First-principles data

At the r²SCAN level, Y2LuScO6 (R3) shows a unit-cell parameter a of 5.658 Å, a unit-cell parameter c of 15.84 Å, a D_calc of 5.602 g/cm³, an average distance from each atom to its closest neighbor of 2.158 Å and a mean separation ⟨d⟩ between yttrium and its 6 closest neighbors of 2.292 Å.
According to GGA-PBE, the (100) surface of SiWO4 (Cmmm) (9.5 Å thick film) has an E_vac − EF of 5.34 eV.
At the GGA-PBEsol level, a (100)-cut slab of Pt2GeSi (~10 Å thick ({110} of the parent tetragonal lattice), outermost Ge replaced by Sn) shows an average distance from each atom to its closest neighbor of 2.457 Å, a separation of the outermost nuclei along the surface normal of 8.785 Å and a substituent–host nearest-neighbor distance in the film of 2.567 Å.
At the GGA-PBE level, the (10-10) surface of wurtzite CdTe (P63mc) (16.2 Å thick film) shows an ionization potential (IP) of 5.29 eV. As measured, CdTe (F-43m) has an ionisation energy of 5.8 eV.
According to GGA-PBE, a (100) film of Pt3Au2Cu (about 9 Å thick (on the ordered crystal's own axes)) has an E_vac − EF of 5.29 eV.
According to GGA-PBE, the (110) surface of PtMnSb (F-43m) (6.6 Å thick film) has a maximum spin magnetic moment on a single atom of 3.910 Bohr magnetons.
According to SevenNet-l3i5 (machine-learned potential), Sc4O3SeS2 (C2) has a bulk elastic modulus of 98 GPa.
According to WC, Ti (Fm-3m) has an electronic density of states near the Fermi level (within about 0.2 eV) of 1.652 states/eV per atom and an average band velocity magnitude at EF of 3.561 10⁵ m/s.
According to LDA, a sheet of SnSSe (P3m1) (3 layers) has a CBM effective mass of 0.36 mₑ.
According to GGA-PBEsol, the (110) surface of B1 InN (11.5 Å thick film) has an electronic density of states near the Fermi level (within about 0.2 eV) of 0.172 states/eV per atom.
According to GGA-PBE, P_Al⁰ in Al2PAs (P-4m2) (32-site supercell) has an average displacement of first-nearest-neighbor atoms away from the defect site of 0.054 Å and a greatest distance moved by any host atom of 0.103 Å.
At the PBE0@PBE level, a two-dimensional structure of BiGa2SbTe6 shows a calculated band gap of 1.85 eV.
According to r2SCAN+D3(BJ), Mo2SSe3 (P-3m1) has a unit-cell parameter a of 3.268 Å and a unit-cell parameter c of 25.68 Å.
According to SevenNet-0+D3(BJ) (machine-learned potential), a two-dimensional structure of Mo4Se5S3 (Cm) (2 ML) has a cleavage energy Ecl of 0.49 J m⁻².
At the rSCAN level, the (0001) surface of C40 TaGe2 (11.4 Å thick film) (remark: doubtful: it includes the strain energy of another functional's geometry) shows an E_surf of 1.87 J m⁻².
At the r²SCAN level, Al4Cu3 (C2/m) shows an electronic density of states near the Fermi level (within about 0.4 eV) of 0.331 states/eV per atom.
According to GGA-PBE, Ta2Br5Cl3 (Cm) has a CBM effective mass of 1.73 mₑ.
According to SevenNet-l3i5+D3(BJ) (machine-learned potential), SnCs2Br2I4 (I4/mmm) has a bulk elastic modulus of 12 GPa.
At the GGA-PBE level, the (010) surface of MoWSi4 (P21/m) (9.1 Å thick film) shows an E_vac − EF of 4.29 eV.
At the GGA-PBEsol level, InAgCs2Br3Cl3 (Fmm2) shows an enthalpy of formation of -1.37 eV per atom.
According to GGA-PBEsol, the (110) surface of strontiofluorite (SrF2) (12.2 Å thick film) has an E_surf of 0.58 J m⁻². In experiments on SrF2 (fluorite, Fm-3m), the surface energy is 0.356 J/m² (controlled cleavage).
According to GGA-PBEsol, wurtzite CdSe (P63mc) has a volume per atom of 28.3 A^3/atom. As measured, CdSe (P63mc) has a volume of 28.05 Å³/atom (diffraction).
According to SevenNet-l3i5 (machine-learned potential), the (001) surface of NiCoFe (P2/m) (18.4 Å thick film) has an E_surf of 1.20 J m⁻².
According to BLYP, the (001) surface of wilkmanite (Ni3Se4) (C2/m) (5.3 Å film) (remark: doubtful: it includes the strain energy of another functional's geometry) has an E_surf of 0.50 J m⁻².
At the rSCAN level, InGaAlPAs2 (Pm) (remark: doubtful: it includes the strain energy of another functional's geometry) shows a mixing enthalpy with respect to Pm Ga2AlPAs2 and Pm In2AlPAs2 of 3.839 meV per atom.
At the GGA-PBE level, a (001)-cut slab of In2Ni3Sb2 (thickness ≈ 10 Å, indices referred to the ordered cell, Cu substituted for the outermost Ni) (remark: doubtful: the average over energy may be far from the value at the Fermi level itself, and can even change the other way) shows an electronic density of states near the Fermi level (within about 0.2 eV) of 0.524 states/eV per atom.
At the GGA-PBE level, the (001) surface of PdTeSe (C2/m) (11.5 Å thick film) shows an average distance from each atom to its closest neighbor of 2.580 Å, a film thickness t from the outermost nuclear positions of 8.683 Å and a separation of the closest pair of atoms of 2.514 Å.
According to GGA-PBEsol, the (110) surface of CoFe2Mn (P4mm) (5.9 Å thick film) has a net spin moment of 2.16 μB per atom.
At the RPBE level, the (110) surface of chalcopyrite InCuTe2 (8.7 Å thick film) shows an electron affinity of 3.93 eV.
According to r²SCAN, a two-dimensional structure of H2NiO2 (P-3m1) (2 ML) has a net spin moment of 0.40 μB per atom.
At the GGA-PBE level, In3Lu (Pm-3m) (remark: doubtful: it includes the strain energy of another functional's geometry) shows an enthalpy of formation of -0.28 eV per atom.
According to GGA-PBE, Ta_i⁰ in Ta2AsP (Imm2) (36-site supercell) has a greatest distance moved by any host atom of 0.447 Å.